Compound; Space group; Case; Method; Remark; Result; experiment
Ti6Ga2C; Fm-3m; (111) surface, 9.4 Å film; r²SCAN; doubtful: it includes the strain energy of another functional's geometry; surface energy 1.83 J/m²; -
SrPd3Au2; P6/mmm; neutral Pd self-interstitial, 36-atom cell; HSE; -; density of states within about 0.4 eV of the Fermi level 0.332 states/eV per atom; -
Ge2Sn2SeSTe2; Pm; -; GGA-PBEsol; -; energy of mixing from GeSnSTe and GeSnSeTe in the R3m structure 2.454 meV/atom; -
ScAgSe2; P212121; (001) surface, 19.6 Å film; HSE; -; calculated smallest direct gap 1.760 eV; -
ZrSnSe4; P2/c; -; r²SCAN; doubtful: it includes the strain energy of another functional's geometry; formation energy -0.95 eV per atom; -
NbWV2O8; Cm; Cl substituting for O (site 4 of 8), 1 in 24; LDA; doubtful: it includes the strain energy of another functional's geometry; substitution energy 4.08 eV; -
SnPt2Se6; P-31m; -; optB88-vdW; -; volume 24.8 Å³ per atom; -
Ca2CdSb2; Cmc21; -; PET-MAD-S 1.6+D3(BJ) (machine-learned potential); -; volume 28.8 Å³ per atom; Ca2CdSb2 (Pnma): volume = 29.25 Å³/atom (120 K, diffraction)
Hf2Ni3CuAl2; P3m1; neutral Ni interstitial, 32-atom cell; r²SCAN; -; largest shift of a host atom 0.355 Å; -
Ti4AlSiN2 (11-20); P-6m2; 7.4 Å film; r²SCAN; -; work function 3.39 eV; -
Nb2W3MoC6; Pmm2; neutral Mo vacancy, 48-atom cell; r²SCAN; -; "mean outward shift of the defect site's first shell of neighbours 0.144 Å; largest shift of a host atom 0.168 Å"; -
Rb2TcBr2I4 (110); C2/m; 12.3 Å film; GGA-PBEsol; -; surface energy 0.07 J/m²; -
ordered Mg0.2Hg0.8Se0.2Te0.8; Imm2; neutral Hg vacancy (site 4 of 4), 30-atom cell, from the pure elements; GGA-PBEsol; -; formation energy 1.80 eV; -
ordered Y3Sc0.5Al0.5N4; P2/m; neutral Y vacancy (site 1 of 4), 32-atom cell; HSE; doubtful: the moment doesn't fit the electron count, so bands are partly filled on this k-mesh; "calculated widest gap near the Fermi level 0.862 eV; calculated gap between filled and empty levels 0.000 eV; net spin moment of the cell 2.75 μB; largest spin moment on one atom 0.491 μB"; -
Ba2As; I4/mmm; Sn substituting for As, 1 in 10; GGA-PBEsol; -; density of states within about 0.4 eV of the Fermi level 0.601 states/eV per atom; -
Ga2AlN2As; Imm2; -; GGA-PBEsol; -; volume 14.3 Å³ per atom; -
RhSn4; C2/m; -; BEEF-vdW; -; density of states within about 0.4 eV of the Fermi level 0.419 states/eV per atom; -
Cu5Al (10-10); P-62m; 11.5 Å film; GGA-PBEsol; -; work function 4.55 eV; -
Cu3Si; Pm-3m; (111) surface, 6.2 Å film; r²SCAN; -; surface energy 1.19 J/m²; -
BaPbIn4O8; P2/m; -; LDA; doubtful: it includes the strain energy of another functional's geometry; energy of mixing from PbIn2O4 and BaIn2O4 in the R-3m structure -9.290 meV/atom; -
HgGaTeI; -; Cd substituting for Ga in a sheet, 1 in 9; HSE; -; "calculated widest gap near the Fermi level 1.191 eV; calculated gap between filled and empty levels 0.647 eV; net spin moment of the cell 1 μB; largest spin moment on one atom 0.186 μB"; -
Al7P3As4; R3m; neutral Al vacancy (site 1 of 7), 56-atom cell, from the pure elements; LDA; doubtful: it includes the strain energy of another functional's geometry; formation energy 4.33 eV; -
Mg2CdZn2Te5; I-4m2; Na substituting for Mg, 1 in 6; HSE; -; "calculated widest gap near the Fermi level 2.123 eV; calculated gap between filled and empty levels 0.000 eV"; -
Sc2Sb; P4/nmm; (101) surface, 3.7 Å film; r²SCAN; -; "mean distance to the nearest neighbour 2.853 Å; distance between the film's outermost nuclei 2.119 Å; shortest distance between two atoms 2.853 Å"; -
CdHg4S2Se3; Imm2; -; SOGGA; doubtful: it includes the strain energy of another functional's geometry; formation energy -0.23 eV per atom; -
CoPt3Ni2 (100); C2/m; 19.4 Å film; LDA; -; work function 5.43 eV; -
Nb2Se3; -; two-dimensional crystal; optB88-vdW; doubtful; work function 5.34 eV; -
CaNiAsN (100); P4/nmm; 3.7 Å film; GGA-PBEsol; doubtful: the gap is so narrow that the bands may be crossed or inverted; calculated band gap 0.06 eV; -
CsCl-type PdIn; -; substitutional Ca on the In site, 1 in 16; HSE; -; density of states within about 0.4 eV of the Fermi level 0.287 states/eV per atom; -
Ni9Sn2Sb; I4/mmm; neutral Sn vacancy, 48-atom cell, from the pure elements; r²SCAN; -; formation energy 2.87 eV; -
W4IrCuAl10; P4/mmm; neutral antisite Cu on the W sublattice (site 2 of 3), 32-atom cell, from the pure elements; PET-OMat-S (machine-learned potential); -; formation energy -0.08 eV; -
Zn4Se2STe; I-42m; -; r²SCAN; -; volume 23.0 Å³ per atom; -